orthorhombic CoGe2Ni3Si2 (space group Amm2)
functional: rMS-RPBEl
DOS near E_F (about ±0.2 eV): 0.187 states/eV per atom

trigonal Mg2O3Ta (space group P-3m1)
functional: RPA@r2SCAN
ΔH_f: -2.52 eV/atom

C7H3ClN2O2 (space group P-1), -0.8% uniaxial strain along [010]
functional: HSE06+D3
unit-cell parameter a: 7.231 Å
length of lattice vector b: 7.630 Å
cell parameter along the c axis: 7.714 Å
D_calc: 1.602 g/cm^3
average distance from each atom to its closest neighbor: 1.222 Å
shortest center-to-vertex distance in the O coordination polyhedron: 1.220 Å
experiment: C7H3ClN2O2 (P-1): a = 7.226, b = 7.761, c = 7.797 Å (single crystal, 294 K, single-crystal X-ray diffraction, on the paper's own axes)

Ba2YInAg2S2Se4 (space group C2/m)
functional: r2SCAN meta-GGA
m_e*: 0.25 m_e

cubic AsCu3S4 (space group P-43m), (001) plane strained biaxially by -0.8%
functional: HSE06 hybrid DFT
DOS near E_F (about ±0.2 eV): 0.099 states/eV per atom

SrAg2Al3 (space group P6/mmm)
functional: MS0
cell volume per atom: 20.1 Å³ per atom

hexagonal AlLaNi (space group P-62m), (0001) plane strained biaxially by +0.8%
functional: r2SCAN meta-GGA
strain component in the direction normal to (0001): -0.799 %

rhombohedral AsIn2P (space group R-3m)
functional: GFN1-xTB (tight binding)
remark: without LO-TO splitting
highest phonon wavenumber at q = 0 (without LO–TO splitting): 375 cm⁻¹

tetragonal Co4PbSc5 (space group P4/mmm)
functional: HSE06 hybrid DFT
remark: doubtful: it relaxed to a cell whose proportions differ from the given one's by over 8%
magnetization M: 0.21 Bohr magnetons per atom

monoclinic Al3In3Se2Te4 (space group Cm), (001) plane strained biaxially by +1%
functional: PBEsol+D3(BJ)
calculated direct band gap: 1.229 eV

monoclinic PtS3SeZr (space group Pm)
functional: HSE06 hybrid DFT
energy at which optical absorption first reaches 10 per micrometre: 2.064 eV
reflectivity R(λ = 589 nm): 36.93 %
real part of the complex refractive index at 589 nm: 4.027
extinction coefficient κ (λ = 589 nm): 0.517
real part of the complex refractive index at 193 nm: 2.133
extinction coefficient κ (λ = 193 nm): 2.232

NiIr2Cu3 (space group Pmmm)
functional: DFT-LDA
remark: without LO-TO splitting
highest phonon wavenumber at q = 0 (without LO–TO splitting): 256 cm⁻¹

In2GaAl2As5 (space group I-4m2), on the lattice of In2GaAl2Sb5
functional: GGA-PBEsol
isotropic shear modulus μ (Hill approximation): 24.70 GPa
Young's modulus (Voigt–Reuss–Hill average): 50.55 GPa
elastic stiffness coefficient c11: 52.42 GPa
elastic stiffness coefficient c12: -2.85 GPa
elastic stiffness coefficient c13: 3.74 GPa
elastic stiffness coefficient c33: 44.90 GPa

Mg2AlBiO6 (space group R3)
functional: MACE-MPA-0 (machine-learned potential)
ΔH_f: -2.24 eV/atom

MgCd8 (space group I4/mmm)
functional: GGA-PBEsol
cell volume per atom: 20.9 Å³ per atom

monoclinic Fe3Si4 (space group C2/m), NM calculation
functional: GGA-PBEsol
DOS near E_F (about ±0.4 eV): 0.881 states/eV per atom
energy difference E − E(FM start): 0.78 meV per Fe atom

rhombohedral Al4B2InN7 (space group R3m)
functional: PET-MAD-S 1.6 (machine-learned potential)
elastic stiffness coefficient c11: 226.5 GPa
elastic stiffness coefficient c12: 269.9 GPa
elastic stiffness coefficient c13: 90.87 GPa
elastic stiffness coefficient c33: 562.5 GPa
elastic stiffness coefficient c44: 79.78 GPa

tetragonal CdNRhSr2 (space group P4/mmm)
functional: WC
DOS near E_F (about ±0.2 eV): 0.386 states/eV per atom
isotropic shear modulus μ (Hill approximation): 38.16 GPa
Young's modulus (Voigt–Reuss–Hill average): 98.04 GPa
elastic stiffness coefficient c11: 128.4 GPa
elastic stiffness coefficient c12: 15.84 GPa
elastic stiffness coefficient c13: 44.21 GPa

cubic Rn (space group Im-3m), at 1.5 GPa
functional: LAK
calculated VBM–CBM gap: 5.01 eV

monoclinic BCuSSe (space group Cc)
functional: GLLB-SC
direction-averaged hole mass m_h (harmonic mean): 0.380 m_e

monoclinic CrPb (space group P2_1)
functional: TM
DOS near E_F (about ±0.2 eV): 0.519 states/eV per atom
maximum local spin moment: 3.712 Bohr magnetons

monoclinic AlAsGaP (space group Cm)
functional: MACE-MPA-0 (machine-learned potential)
ΔH_f: -0.47 eV/atom

A15 Mo3Pt (space group Pm-3n)
functional: r2SCAN meta-GGA
cell volume per atom: 15.5 Å³ per atom
experiment: volume = 15.50 Å³/atom (diffraction)

orthorhombic MnNi5RhTa (space group Pmmm), ε_[010] = +0.8%, uniaxial
functional: MS1
magnetization M: 0.72 Bohr magnetons per atom